Simulation summary

[DD-r2SCANH] ZnTe, -1.6% uniaxial strain along [111]: theoretical energy band gap = 2.45 eV [experimental value: unstrained ZnTe (zincblende, F-43m): band gap 2.3 eV]
[WC] InGeSb2 (R-3m): N(E) within ~0.2 eV of E_F = 0.529 states/eV per atom, mean Fermi velocity ⟨v_F⟩ = 9.770 10⁵ m/s
[PBEsol+SOC] CeNiGe3 (Fmm2): magnetization M = 0.12 μ_B/atom
[DFT-PBEsol] NaMoCl6 (R-3) (remark: without LO-TO splitting): highest phonon wavenumber at q = 0 (without LO–TO splitting) = 360 cm-1
[PBEsol+SOC] TiVSn2O8 (Immm): maximum local spin moment = 0.953 Bohr magnetons, magnitude of the largest atomic orbital magnetic moment = 0.034 Bohr magnetons
[DFT-PBEsol] TiAl (Pmma): N(E) within ~0.2 eV of E_F = 1.007 states/eV per atom, mean Fermi velocity ⟨v_F⟩ = 2.268 10⁵ m/s, G_H = 68.19 GPa, Young's modulus (Voigt–Reuss–Hill average) = 172.0 GPa, VRH Poisson's ratio = 0.261, polycrystalline longitudinal sound velocity = 7.312 km/s [experimental value: TiAl (P4/mmm): Young's modulus 176 GPa; TiAl (γ, P4/mmm): shear modulus 70.1 GPa, Poisson's ratio 0.238]
[DFT-PBEsol] B4N3As (P3m1), +1.2% biaxial strain in the (0001) plane: phonon contribution to the basal-plane electrical resistivity at 300 K = 50.30 μΩ·cm, phonon-limited electrical resistivity ρ_c at 300 K = 218.8 μΩ·cm, λ_ep = 0.862, conduction-electron mean free path at 300 K = 3.378 nm
[GFN1-xTB (tight binding)] Sn6SiC (P3m1) (remark: without LO-TO splitting): highest phonon wavenumber at q = 0 (without LO–TO splitting) = 534 cm-1
[DFT-PBEsol] Au2InSn (R3m): volume = 22.5 Å³/atom
[rev-vdW-DF2] YZrCu2 (Fm-3m): N(E) within ~0.2 eV of E_F = 1.370 states/eV per atom, mean Fermi velocity ⟨v_F⟩ = 2.512 10⁵ m/s, maximum local spin moment = 0.000 Bohr magnetons
[DFT-PBEsol] CuAlSTe (Cc), +2% biaxial strain in the (001) plane: lowest optical phonon frequency at Γ (imaginary shown as negative) = 68.21 cm-1
[DFT-PBEsol] BaYAgS3 (Cmcm): volume = 23.3 Å³/atom
[PET-MAD-S 1.6+D3(BJ) (machine-learned potential)] Ga4AlAs5 (R3m): Debye temperature from elastic constants = 333.8 K
[Stillinger-Weber (force field)] HgZnSTe (I212121): bulk modulus B_0 = 65 GPa
[DFT (r2SCAN)] L10 VIr (P4/mmm), +0.5% biaxial strain in the (100) plane: lowest optical phonon frequency at Γ (imaginary shown as negative) = 171.4 cm-1
[DFT-PBEsol] cubic BaFeO3 (Pm-3m), at 3 GPa: magnetization M = 0.69 μ_B/atom [experimental value: BaFeO3 (cubic perovskite, Pm-3m) at ambient pressure: saturation moment per atom 0.7 μB (powder, in a saturating field, magnetisation)]
[DFT-PBEsol] Al2GaB2P5 (Cm) (remark: without LO-TO splitting): highest phonon wavenumber at q = 0 (without LO–TO splitting) = 686 cm-1
[Stillinger-Weber (force field)] Hg3SeTe2 (I-4m2): volume = 31.8 Å³/atom
[DFT-PBEsol] Ca2ZrPbO6 (R3): volume = 13.5 Å³/atom
[hybrid DFT (HSE06)] CsMg4PAs2 (P4/mmm), +2% biaxial strain in the (100) plane: volume = 27.3 Å³/atom
[WC] Cs2SCl4Br2 (I4/mmm): enthalpy of formation = -1.29 eV per atom
[LAK] VMoSSe3 (P3m1), on the lattice of NbMoSSe3: N(E) within ~0.2 eV of E_F = 0.082 states/eV per atom, spin polarization near the Fermi level = 6.82 %, maximum local spin moment = 1.164 Bohr magnetons
[DFT-PBEsol] Ba4SiGeS4Se4 (Pm), -0.75% uniaxial strain along [010]: strain energy E_s = 0.294 meV per atom, longitudinal stress in uniaxial tension (+) or compression (−) = -0.457 GPa
[DFT-PBEsol] LiYSSe (R3m): bulk modulus B_0 = 48 GPa